Simulation summary

Q: What does r2SCAN give for LaYH₆O₆ [#174] (biaxially strained by -2.4% in the (0001) plane)?
A: The calculated minimum vertical band gap is 4.356 eV.

Q: What does MACE-MPA-0 (machine-learned potential) give for Ba₂YCu₅S₆ [#12] (biaxially strained by +1.5% in the (100) plane)?
A: The volume per atom is 21 A^3/atom.

Q: What does PBE give for Fe2CoNi [Cm]?
A: The magnetization M is 1.9 μB/atom.

Q: What does PBEsol give for TiGeO₄ [#65] (in the SnGeO₄ lattice)?
A: The calculated Eg is 0.9 eV.

Task: estimate the PET-OMat-S+D3(BJ) (machine-learned potential) result for MgZn₃O₄ [#156] (biaxially strained by -3.6% in the (0001) plane).
Answer: volume per atom 12 A^3/atom

Task: estimate the r2SCAN result for Cs₃NiF₅ [#127].
Answer: volume per atom 22 A^3/atom

Task: estimate the SevenNet-0 (machine-learned potential) result for NaNbO₃ [#160] (biaxially strained by +1.5% in the (0001) plane).
Answer: volume per atom 13 A^3/atom
As measured, unstrained NaNbO3 (Pbcm) has a volume of 11.88 Å³/atom (diffraction).

Q: What does PBE give for antiperovskite Lu3InN [Pm-3m]?
A: The lattice constant a is 4.692 Å, the crystallographic density Dx is 10.51 g/cm³ and the average nearest-neighbor distance ⟨dNN⟩ is 2.540 Å.
In experiments on it, a = 4.671 Å (experimental value quoted from earlier work).

Task: estimate the Stillinger-Weber (force field) result for Zn5S2Te3 [R3m] (-1.5% uniaxial strain along [1-100]).
Answer: volume per atom 25 A^3/atom

Task: estimate the MACE-MPA-0+D3(BJ) (machine-learned potential) result for H₂Sb₂ZrO₆ [#164].
Answer: minimum optical phonon frequency ω_min at the Γ point (imaginary modes negative) -88.27 1/cm

Task: estimate the rigid-ion Morse (force field) result for monoclinic Li₂ZrO₃ [#15].
Answer: volume per atom 10 A^3/atom

Q: What does LDA+SOC give for In [#221]?
A: The electronic DOS in a window of about ±0.2 eV centered on the Fermi energy is 0.535 states/eV per atom and the mean Fermi velocity ⟨vF⟩ is 13.37 10⁵ m/s.

Task: estimate the PET-MAD-S 1.6 (machine-learned potential) result for MoWS₆ [#99] (remark: doubtful: it relaxed to a cell whose proportions differ from the given one's by over 8%).
Answer: arithmetic mean of the Voigt and Reuss shear moduli 23.75 GPa, Hill-averaged Young's modulus 60.49 GPa, elastic tensor component C11 137.1 GPa, elastic tensor component C12 95.28 GPa, elastic tensor component C13 11.62 GPa and elastic tensor component C33 32.04 GPa

Task: estimate the LDA result for VSe₂ [#164] (remark: not the ground state; doubtful).
Answer: magnetization M 0.0 μB/atom

Task: estimate the r2SCAN result for Zr₂NbSiO₈ [#65].
Answer: calculated Eg 0.0 eV

Task: estimate the PET-OMAD-S (machine-learned potential) result for BiTe [#225] (biaxially strained by +0.5% in the (110) plane).
Answer: minimum optical phonon frequency ω_min at the Γ point (imaginary modes negative) 104.5 1/cm